DFT results

Calculations on CuPtCo2O4 [P2/c] (2/2 SL) with SCAN yield a calculated VBM–CBM gap of 0.00 eV. In experiments on CaO (Fm-3m), the band gap is 7.09 eV (rock-salt). Calculations on B1 CaO with evGW0@PBEsol yield a calculated VBM–CBM gap of 6.38 eV. With RPA@r2SCAN, we obtain for BaAuSi [P-6m2] a heat of formation of -0.55 eV/atom. In the lab, ZrB2 (P6/mmm) shows a bulk modulus of 240.1 GPa (single crystal, 300 K, rectangular parallelepiped resonance). With GGA-PBEsol, we obtain for AlB2-type ZrB2 [P6/mmm] a bulk modulus of 251 GPa. With HSE06, we obtain for NaCl-type CdTe a density of states N(E) averaged over approximately EF ± 0.4 eV of 0.344 states/eV per atom. Calculations on YGaSiGe [P4/mmm] (1/1 SL) with r²SCAN yield a density of states N(E) averaged over approximately EF ± 0.4 eV of 0.372 states/eV per atom. With PET-OMat-S+D3(BJ) (machine-learned potential), we obtain for BeAlGaTe4 [P1] (2/2 SL) a heat of formation of -0.33 eV/atom. Calculations on BaSrMg4Cu2In2 [P4mm] (1 + 1 superlattice) with HSE06 yield a calculated VBM–CBM gap of 0.00 eV. As measured, NiB (Cmcm) has a formation enthalpy of -46 kJ/mol (quoted from thermochemical reference data). Calculations on NiB [Cmcm] with r²SCAN yield a heat of formation of -0.24 eV/atom. Calculations on AlSiSb [P3m1] with HSE06 yield a ρ of 3.748 g/cm3, an average nearest-neighbor distance of 2.541 angstrom, an a-axis lattice constant of 4.173 angstrom, a c-axis length of 10.39 angstrom and a mean Sb–neighbor distance (4 nearest neighbors) of 2.612 angstrom. Calculations on Sc2AuTl [P4/mmm] with r²SCAN yield a density of states N(E) averaged over approximately EF ± 0.4 eV of 0.774 states/eV per atom. With HSE06, we obtain for Cd2SeS [P3m1] (1/1 SL) a bulk modulus of 55 GPa. Calculations on Ba2Ag2BiSb [P-6m2] (1 + 1 superlattice) with r²SCAN yield a heat of formation of -0.86 eV/atom. Calculations on LiYbAg2Sb2 [P-3m1] with PET-OMat-S (machine-learned potential) yield a bulk modulus of 62 GPa. Calculations on TiCoNiAl2 [Pc] (2/2 SL) with r²SCAN yield a net magnetic moment μ of 0.22 μB per atom. With r²SCAN, we obtain for Ni3Si [Pm-3m] a density of states N(E) averaged over approximately EF ± 0.4 eV of 0.602 states/eV per atom. With vdW-DF-C09, we obtain for WIr2Pt2 [P4/m] (1/1 SL) (remark: doubtful: it includes the strain energy of another functional's geometry) a heat of formation of -0.16 eV/atom. Calculations on Y10BC [P2_1/m] (2/2 SL) with r²SCAN yield a cell volume per atom of 29.1 Å3/atom. Calculations on NaTmSe2 [R-3m] with r²SCAN yield a net magnetic moment μ of 0.50 μB per atom. With BLYP, we obtain for TiCd [P4/nmm] (remark: doubtful: it includes the strain energy of another functional's geometry) a heat of formation of -0.03 eV/atom. Calculations on AlB2-type NbB2 [P6/mmm] with PBEsol+DMFT yield a maximum long-time d-shell magnetic moment in the paramagnetic phase of 0.065 μ_B, a largest instantaneous d-electron local moment of 1.678 μ_B and a quasiparticle mass renormalisation of 1.063. Calculations on Ca2Al2Ga2SnGe [Cmmm] (1/1 SL) with r²SCAN yield a density of states N(E) averaged over approximately EF ± 0.4 eV of 0.401 states/eV per atom. Calculations on MoCr5AlGa [P-4m2] (2/2 SL) with r²SCAN yield a heat of formation of 0.11 eV/atom. With HSE06, we obtain for Hf2TaNbCr8 [P-4m2] (1 + 1 superlattice) a heat of formation of 0.64 eV/atom.